{"compound": "Sr2NiIrO6", "space_group": "I4/m", "method": "DFT (r2SCAN)", "mean atomic volume [Å³ per atom]": 12.1}
{"compound": "orthorhombic SrZrO3", "space_group": "Cmcm, orthorhombic", "method": "DFT (r2SCAN)", "formation enthalpy [eV/atom]": -3.58, "measured": "SrZrO3 (Pnma): formation enthalpy -1767.3 kJ/mol (298 K)"}
{"compound": "MAX-phase Zr2InN", "method": "r2SCAN, for its lowest face", "E_surf [J/m^2]": 1.47, "electron work function [eV]": 3.68}
{"compound": "trigonal Ti3MoGa2", "space_group": "P-3m1, trigonal", "system": "face: (0 0 1)", "method": "DFT (r2SCAN)", "γ_(001) for the most stable termination [J/m^2]": 2.03, "Φ_(001) (most stable termination) [eV]": 3.87}
{"compound": "rhombohedral HgP", "space_group": "R-3m, rhombohedral", "method": "DFT (r2SCAN)", "mean atomic volume [Å³ per atom]": 24.2}
{"compound": "Ti3Ga3Al2", "space_group": "Pmmm", "system": "(112) surface", "method": "DFT (r2SCAN)", "remark": "on (112), C next to Ti, H to Al and Ti", "final-state energy for CH4 dissociation onto adjacent sites (r2SCAN) [eV]": -0.27}
{"compound": "hexagonal BaAgBi", "space_group": "P6_3/mmc, hexagonal", "method": "DFT (r2SCAN)", "mean atomic volume [Å³ per atom]": 33.7, "measured": "volume 32.39 Å³/atom (diffraction)"}
{"compound": "Cu2HgSnTeSe3", "space_group": "Cm", "method": "r2SCAN+rVV10", "D_calc [g/cm3]": 6.58, "formation energy with respect to competing phases [meV atom⁻¹]": 30, "crystal binding energy relative to isolated atoms [eV/atom]": 3.16}
{"compound": "triclinic ScMoO4", "space_group": "P-1, triclinic", "method": "DFT (r2SCAN)", "area-averaged γ of the equilibrium crystal shape (ECS) [J/m^2]": 0.97, "proportion of the equilibrium particle surface occupied by the dominant facet type [%]": 23, "degree of flatness of the equilibrium particle shape": 1.05, "elongation of the Wulff polyhedron": 1.332, "sphericity of the Wulff shape": 0.89, "formation energy E_f of 5 nm NPs [eV/atom]": -2.715}
{"compound": "cubic Zn4Te3S", "space_group": "P-43m, cubic", "method": "DFT (r2SCAN)", "shear modulus of elasticity [GPa]": 28, "modulus of elasticity [GPa]": 72}
{"compound": "τ-Ni20Al3B6", "method": "DFT (r2SCAN)", "B0 [GPa]": 239}
{"compound": "cubic Ba3Nb4O12", "space_group": "Im-3m, cubic", "method": "DFT (r2SCAN)", "shear modulus of elasticity [GPa]": 115, "modulus of elasticity [GPa]": 287}
{"compound": "HfAu2Zn", "space_group": "Fm-3m", "method": "DFT (r2SCAN)", "mean atomic volume [Å³ per atom]": 17.5}
{"compound": "Li2SrGeS4", "space_group": "I-42m", "system": "(101) surface", "method": "DFT (r2SCAN)", "E_surf [J/m^2]": 0.60}
{"compound": "tetragonal LaNbO4", "space_group": "I4_1/a, tetragonal", "method": "hybrid DFT (HSE06)", "mean atomic volume [Å³ per atom]": 14.1, "measured": "LaNbO4 (C2/c): volume 13.85 Å³/atom (diffraction)"}
{"compound": "orthorhombic La2WN3", "space_group": "Immm, orthorhombic", "system": "neutral V_{N}", "method": "DFT (r2SCAN)", "net moment change per monovacancy (ΔM_vac) [μB]": 1.01}
{"compound": "hcp Cd", "system": "(0001)-oriented surface", "method": "r2SCAN+rVV10", "E_surf [J/m^2]": 0.50, "measured": "Cd (phase not stated): mean surface energy 0.67 J/m² (573 K)"}
{"compound": "orthorhombic NaHf3N4", "space_group": "Cmmm, orthorhombic", "method": "DFT (r2SCAN)", "magnetic moment per atom [μB per atom]": 0.00}
{"compound": "orthorhombic YThPd2", "space_group": "Amm2, orthorhombic", "method": "DFT (r2SCAN)", "calculated energy band gap [eV]": 0.00}
{"compound": "chalcopyrite CuGaSe2", "space_group": "I-42d, tetragonal", "system": "(110)-oriented surface", "method": "r2SCAN+rVV10", "semi-local DFT ionization potential (IP) [eV]": 5.08, "semi-local DFT electron affinity (EA) [eV]": 4.48, "measured": "CuGaSe2 (I-42d): electron affinity 4 eV"}
{"compound": "tetragonal La2Rh2In", "space_group": "P4/mbm, tetragonal", "method": "r2SCAN+rVV10", "B0 [GPa]": 90}
{"compound": "tetragonal Ni3Si", "space_group": "I4/mmm, tetragonal", "method": "DFT (r2SCAN)", "formation enthalpy [eV/atom]": -0.39, "measured": "Ni3Si (Pm-3m): formation enthalpy -35.5 kcal/mol (298 K)"}
{"compound": "GdFeO3", "space_group": "Pnma", "method": "DFT (r2SCAN)", "remark": "the magnetic order is undecided", "largest atom-resolved magnetic moment [μB]": 6.85, "saturation magnetization [T]": 0.00, "energy of the lowest non-ferromagnetic order relative to the ferromagnetic state [meV per magnetic atom]": -150, "measured": "saturation magnetisation 0.00942 T (orthoferrite (perovskite), 298 K, weak net moment of canted antiferromagnet)"}
{"compound": "trigonal V2Ru3In", "space_group": "P-3m1, trigonal", "method": "DFT (r2SCAN)", "magnetic moment per atom [μB per atom]": 0.17}
{"compound": "trigonal Ti3N2", "space_group": "P-3m1, trigonal", "method": "DFT (r2SCAN)", "D_calc [g/cm3]": 5.06, "formation energy with respect to competing phases [meV atom⁻¹]": 86, "crystal binding energy relative to isolated atoms [eV/atom]": 6.32, "total DOS at the Fermi energy [per eV per atom]": 0.67}
{"compound": "trigonal Ba3CaNb2O9", "space_group": "P-3m1, trigonal", "method": "DFT (r2SCAN)", "elongation of the Wulff polyhedron": 1, "degree of flatness of the equilibrium particle shape": 1.28, "proportion of the equilibrium particle surface occupied by the dominant facet type [%]": 58, "area-averaged γ of the equilibrium crystal shape (ECS) [J/m^2]": 0.934, "formation energy E_f of 5 nm NPs [eV/atom]": -3.136, "sphericity of the Wulff shape": 0.93}
{"compound": "trigonal HfTeS", "space_group": "P3m1, trigonal", "method": "r2SCAN+rVV10", "B0 [GPa]": 33}
{"compound": "rhombohedral LiZn7Ni8O16", "space_group": "R-3m, rhombohedral", "method": "r2SCAN+U", "formation enthalpy [eV/atom]": -1.42}
{"compound": "rock-salt ZrN", "space_group": "Fm-3m, cubic", "system": "compare: structure", "method": "RPBE", "V0 (RPBE) [Å³ per atom]": 12.31, "energy of formation E_f at the RPBE level [eV/atom]": -1.546, "measured": "volume 11.99 Å³/atom (diffraction), formation enthalpy -87 kcal/mol (298 K)"}
{"compound": "orthorhombic ZrGe", "space_group": "Cmcm, orthorhombic", "method": "DFT (r2SCAN)", "formation enthalpy [eV/atom]": -0.86}
{"compound": "cubic SrNiO3", "space_group": "Pm-3m, cubic", "system": "(221)-oriented surface", "method": "DFT (r2SCAN)", "work function φ [eV]": 5.22}
{"compound": "orthorhombic ZrFeAl", "space_group": "Amm2, orthorhombic", "method": "DFT (r2SCAN)", "formation energy E_f of the most favorable swap defect between two different elements [eV]": 0.02}